Simulation summary

compound & symmetry & case & functional & remark & result & experiment \\
\hline
SrTa$_4$O$_{11}$ & P6$_3$22 & +2% uniaxial deformation along [1-100] & HSE03 & - & computed smallest direct gap 4.930 eV & - \\
InB$_3$N$_3$Sb & P3m1 & - & rev-vdW-DF2 & - & density 6.110 g/cm^3; mean nearest-neighbour (NN) spacing 1.809 angstrom; lattice constant a 2.747 angstrom; c-axis length 12.94 angstrom; average distance from the B site to the atoms in its nearest-neighbour shell 1.647 angstrom & - \\
MgSc$_2$SnO & P4/mmm & - & GGA-PBEsol & - & ΔE$_f$ -1.15 eV/atom & - \\
GaTaO$_4$ & C2/m & - & r²SCAN & - & hole effective mass (harmonic mean over directions) 2.685 m0 & - \\
KMg$_3$CdP$_3$ & Pmm2 & - & HSE & - & computed smallest direct gap 2.134 eV & - \\
TaTiCo3Cu & R3m & +2.4% uniaxial strain along [0001] & r²SCAN & - & V/N 12.5 Å³ per atom & - \\
V$_5$Ru$_2$Fe & I4/mmm & -1% uniaxial deformation along [001] & MACE-MPA-0 (machine-learned potential) & - & E(ε) − E(0) 0.994 meV atom⁻¹; stress along the uniaxial loading direction (positive for tension) -2.407 GPa & - \\
Bi$_2$S$_3$ & Pccn & - & GGA-PBEsol & - & V/N 27.2 Å³ per atom & Bi2S3 (Pnma): volume = 25.35 Å³/atom (diffraction) \\
HgCd3S3Te & P3m1 & - & GGA-PBEsol & - & G$_{Hill}$ 14.85 GPa; Hill Young's modulus E$_H$ 40.77 GPa; second-order elastic constant C$_{11}$ 74.82 GPa; second-order elastic constant C$_{12}$ 45.71 GPa; second-order elastic constant C$_{13}$ 38.95 GPa; second-order elastic constant C$_{33}$ 85.87 GPa & - \\
Al$_2$SeSCl$_2$ & Pm & uniaxial [010] strain of +2.4%, laterally clamped & G0W0+BSE & - & exciton binding energy (lowest direct state) 0.545 eV; lowest bright exciton energy 5.365 eV; R(589 nm) 10.89 %; n at 589 nm 1.985 & - \\
ScRhGaAl4 & P4/mmm & - & PET-OMat-S (machine-learned potential) & - & G$_{Hill}$ 58.27 GPa; Hill Young's modulus E$_H$ 145.6 GPa; second-order elastic constant C$_{11}$ 192.1 GPa; second-order elastic constant C$_{12}$ 35.77 GPa; second-order elastic constant C$_{13}$ 62.32 GPa; second-order elastic constant C$_{33}$ 165.5 GPa & - \\
Ge$_9$Sn & I-4 & -1.6% (001) biaxial strain & optPBE-vdW & - & density of states within about 0.2 eV of the Fermi energy 0.025 states/eV per atom; E(ε) − E(0) 4.483 meV atom⁻¹; half-trace of the in-plane stress tensor (compression negative) -1.720 GPa & - \\
Co3Ti2S2 & R-3m & on the lattice of Co3Sn2S2 & LDA & - & computed E$_g$ 0.00 eV & - \\
Ga$_4$Bi$_2$SeS & I-4m2 & - & GGA-PBEsol & - & V/N 22.3 Å³ per atom & - \\
kesterite Cu$_2$CdGeSe$_4$ & - & - & SG4 & - & V/N 22.7 Å³ per atom & - \\
GaSCl & Amm2 & -0.75% (001) biaxial strain & r2SCAN+D3(BJ) & - & electron effective mass 0.32 m0 & - \\
CaHfN2 & I41/amd & - & r²SCAN & - & V/N 12.9 Å³ per atom & - \\
K$_2$FeSe$_2$ & Ibam & - & GGA-PBEsol & - & V/N 28.0 Å³ per atom & - \\
Cd$_2$Hg$_4$S$_3$Se$_3$ & P3m1 & ε$_{biax}$ = +3.6% in the (0001) plane, all other strains zero & GGA-PBEsol & - & E(ε) − E(0) 25.10 meV atom⁻¹; half-trace of the in-plane stress tensor (compression negative) 3.846 GPa & - \\
Sc3CuAu & P2/m & - & LDA & - & density of states within about 0.2 eV of the Fermi energy 1.157 states/eV per atom & - \\
V$_2$MoSi$_2$ & P4/mbm & at the lattice parameters of Ta$_2$MoSi$_2$ & GGA-PBEsol & - & B$_0$ 120 GPa & - \\
CdCr$_2$SnO$_6$ & R3 & - & GGA-PBEsol & without LO-TO splitting & maximum zone-center phonon frequency (no LO-TO splitting) 604 cm^-1 & - \\
KRuAlH$_6$ & P312 & - & evGW0@PBEsol & - & computed E$_g$ 3.60 eV & - \\
Ag$_2$FeCuP$_2$O$_8$ & P-4 & - & PBEsol+SOC & - & largest single-site spin moment (m$_{max}$) 3.697 μ_B; maximum absolute site-resolved orbital moment m$_{orb}$ 0.019 μ_B & - \\